Computed values

Ti₄CS (I4̄m2) by RPBE (remark: doubtful: it includes the strain energy of another functional's geometry) -> formation energy per atom -0.65 eV/atom
NiPtSi₂ (Pmn2₁), (010) face, film 10.8 angstroms in thickness by DFT (PBE) -> nearest-neighbor distance averaged over all atoms 2.348 Å, film thickness measured between the outermost atomic centers 9.716 Å, min. internuclear distance 2.297 Å
InAlGa₂Li₄O₈ (C2) by PBE+D3(BJ) -> effective mass of electrons 0.43 m_0
Pd6GeSi2 (P31m), neutral Si vacancy, 27-atom cell by DFT (PBEsol) -> electronic density of states near the Fermi level (within about 0.4 eV) 0.349 states/eV per atom
Al₃PAsSb (Imm2) by DFT (PBEsol) -> calculated min. direct gap 1.043 eV
PtCo₂Ti₃GeSi₂ (Amm2) by PET-OMat-S (machine-learned potential) -> bulk elastic modulus 172 GPa
Ti₂AgYO₆ (Pmn2₁) by DFT (PBEsol) -> formation energy per atom -2.81 eV/atom
AlGa₂Y₂N₅ (Cm) by DFT (PBEsol) -> effective mass of electrons 0.80 m_0
AuW (Pm3̄m) by DFT (LDA) (remark: doubtful: it includes the strain energy of another functional's geometry) -> alloy formation energy referenced to the Im3̄m phases of tungsten and gold 725.2 meV atom⁻¹
InTi₂C MAX phase, silver substituting for indium, x_Ag = 25% by WC -> electronic density of states near the Fermi level (within about 0.4 eV) 0.504 states/eV per atom
ZrWTe8 (P422), (100) surface, 6.6 Å film by DFT (PBE) -> electron work function 4.53 eV
Pb₂AlCo₂ (P3̄m1), neutral vacant aluminum site, 30-atom host supercell, chemical potentials taken from the elemental phases by DFT (LDA) -> formation energy E_f 2.62 eV
alpha-ZrSi (Pnma), (010) surface, 3.8 Å film by DFT (PBE) -> nearest-neighbor distance averaged over all atoms 2.568 Å, film thickness measured between the outermost atomic centers 2.077 Å, min. internuclear distance 2.409 Å
ZnMgCl₄ (P2/m), neutral magnesium-on-zinc antisite defect, 24-atom host supercell, chemical potentials taken from the elemental phases by PBE+D4 (remark: doubtful: it includes the strain energy of another functional's geometry) -> formation energy E_f -2.04 eV
wurtzite CdS (P63mc) by DFT (PBEsol) -> V/N 24.8 Å³ per atom [measured: volume = 25.12 Å³/atom (diffraction)]
Ni₂CaSi₂ (I4/mmm), (100) face, film 8.0 angstroms in thickness by PET-OMat-S (machine-learned potential) -> surface formation energy 1.29 J m-2
In₄P₂AsBi (P1) by PET-OMat-S (machine-learned potential) -> V/N 30.4 Å³ per atom
ZrHfN (Pmn2₁), (100) face, film 6.6 angstroms in thickness by DFT (r2SCAN) -> electronic density of states near the Fermi level (within about 0.2 eV) 0.815 states/eV per atom
MgZnGe2O6 (R3), neutral Mg-on-Zn antisite, 40-atom cell, from the pure elements by MACE-MPA-0 (machine-learned potential) -> formation energy E_f -2.85 eV
Pd2Ni3 (C2/m), (001) surface, 16.4 Å film by DFT (PBE) -> surface formation energy 1.79 J m-2
Si₂GeC (I2₁2₁2₁) by DFT (PBEsol) -> average bond length from C to its 4 closest atoms 1.980 Å
Sr3CaZn2N4 (Amm2) by DFT (PBEsol) -> bulk elastic modulus 75 GPa
2H-tin(IV) sulfide (P3̄m1), 2D sheet, N = 3 layers by PBE+D3(BJ) -> ionization potential (IP) 6.67 eV [measured: SnS2 (P-3m1): ionisation energy = 6.44 eV (single crystal, 300 K, slight surface contamination, possible band bending, XPS)]
L12 Pd₃Ti, (111) face, film 8.9 angstroms in thickness by WC -> calculated band gap 0.00 eV
V₂TiHfO₈ (P1) by AM05 -> electronic density of states near the Fermi level (within about 0.4 eV) 0.409 states/eV per atom, electron spin polarization in an energy window around E_F 93.44 %, largest on-site spin moment 0.760 μ_B
Ga₂PAs (Pmn2₁), (100) face, film 7.9 angstroms in thickness by HSE06@PBE -> E_vac − E_CBM 3.84 eV
stishovite (silicon dioxide), (110) face, film 11.8 angstroms in thickness by WC -> ionization potential (IP) 7.97 eV [measured: SiO2 (amorphous): ionisation energy = 9.4 eV]
Ge₇Si₅ (P1), antimony substituting for germanium (next to 3 Ge and 1 Si), 1 in every 21 substituted by PET-OMAD-S (machine-learned potential) -> energy of substitution 0.73 eV
GeSi13 (R3m), neutral Si vacancy (site 2 of 13), 42-atom cell, Si-rich by MACE-MPA-0 (machine-learned potential) -> formation energy E_f 2.68 eV
niobium phosphide (I4₁md), (110) face, film 7.1 angstroms in thickness by DFT (PBE) -> surface formation energy 2.18 J m-2
TiHf₂C₃ (Cmmm) by DFT (PBEsol) -> lowest optical phonon frequency at Γ (imaginary shown as negative) 139.9 cm^-1
FeScCl₆ (R3) by HSEsol -> calculated band gap 2.88 eV